PBE0@PBE predicts that BaO6Pb2Sr (Imm2) (shear strain of +4.5% between the [100] and [010] directions) has a theoretical min. direct gap of 1.513 eV. PBE predicts that Ga6Hf3V2 (Pmmn) has a cell volume per atom of 16.9 Å^3/atom. PBEsol gives FH2La (P6/mmm) a theoretical band gap of 2.32 eV. GFN1-xTB (tight binding) predicts that B2NP (R3m) (ε_biax = -0.75% in the (0001) plane) has a cell volume per atom of 8.9 Å^3/atom. PBEsol gives GeHfO8Si2 (I-4m2) a me* of 0.37 mₑ. MACE-MPA-0 (machine-learned potential) gives Al3As6GaIn2 (Cm) a heat of formation of -0.36 eV atom⁻¹. mBJ predicts that N2OTi2 (Cmc2_1) has a me* of 1.03 mₑ. SevenNet-0 (machine-learned potential) gives CdMg2Te4Zn (P3m1) (P3m1 atomic arrangement with 30% mixed pairs) a cell volume per atom of 33.7 Å^3/atom. PBEsol predicts that BGa7N8 (Pm) has a static dielectric constant ε0 of 10.6. r²SCAN gives Ti2Ta2NbVC6 (Amm2) a density of electronic states g(E) within roughly 0.4 eV on either side of the Fermi level of 0.376 states/eV per atom. PBE+D3(BJ) predicts that MgO2Sn (P4mm) (external pressure of 6 GPa) has a cell length a of 3.891 Å, a c-axis length of 11.71 Å, a D_calc of 4.916 g/cm³, a mean distance to the closest neighbouring atom of 2.080 Å, a minimum first-shell distance around Sn of 2.226 Å and a longest center-to-vertex distance in the Sn coordination polyhedron of 2.254 Å. PBE+U gives MnRh2O4 (Fd-3m) a largest on-site spin moment of 4.560 μ_B. PET-OMat-S (machine-learned potential) gives Fe3Mn (P-6m2) a ΔE relative to Cmmm of 5.31 meV/atom. PBE+D3(BJ) gives ZrPtSe4 (P2/m) (at 8 GPa) (remark: doubtful) a density of electronic states g(E) within roughly 0.2 eV on either side of the Fermi level of 0.204 states/eV per atom. PBEsol predicts that BaCa3O4 (C2/m) (-2.25% (010) biaxial strain, out-of-plane dimension fixed) has an avg. in-plane stress (+ = tension) of -5.640 GPa. PBE+D3(BJ) gives Al2O6SnZn (P-3m1) (ε_biax = +2% in the (0001) plane) a theoretical band gap of 0.00 eV. MACE-MPA-0 (machine-learned potential) predicts that Ag3In3Sb2 (Pmm2) has a cell volume per atom of 26.6 Å^3/atom. Experimentally, CdF2 (Fm-3m) has a volume of 13.03 Å³/atom (diffraction). PBE+D3 predicts that fluorite CdF2 (Fm-3m) has a cell volume per atom of 13.6 Å^3/atom. PET-OMat-S (machine-learned potential) gives C8PbSi7 (P3m1) a cell volume per atom of 11.4 Å^3/atom. PBE predicts that CuInO (Aem2) (-3% uniaxial deformation along [100], cell otherwise fixed) has a density of electronic states g(E) within roughly 0.4 eV on either side of the Fermi level of 0.186 states/eV per atom, an E_strained − E_unstrained of 4.164 meV/atom and a σ_uniaxial (tensile > 0) of -2.194 GPa. r²SCAN gives As3Nb2P5W2 (Cm) (-1% axial strain in the [010] direction) an E_strained − E_unstrained of 1.017 meV/atom and a σ_uniaxial (tensile > 0) of -2.232 GPa. Measurements on unstrained GdO4V (I41/amd) find a = 7.19, c = 6.33 Å (X-ray diffraction). Measurements on unstrained GdO4V (zircon, I41/amd) find a density of 5.48 g/cm³ (single crystal). PBE predicts that GdO4V (I4_1/amd) (ε_biax = -1% in the (001) plane) has a cell length a of 7.207 Å, a c-axis length of 6.415 Å, a D_calc of 5.426 g/cm³, a mean distance to the closest neighbouring atom of 1.824 Å, a minimum first-shell distance around O of 1.721 Å and a longest center-to-vertex distance in the O coordination polyhedron of 1.721 Å. PBE predicts that CGeSn2 (R3m) has a cell volume per atom of 22.7 Å^3/atom. PET-OMat-S (machine-learned potential) predicts that Ge2SbV (R3m) has a heat of formation of 0.19 eV atom⁻¹.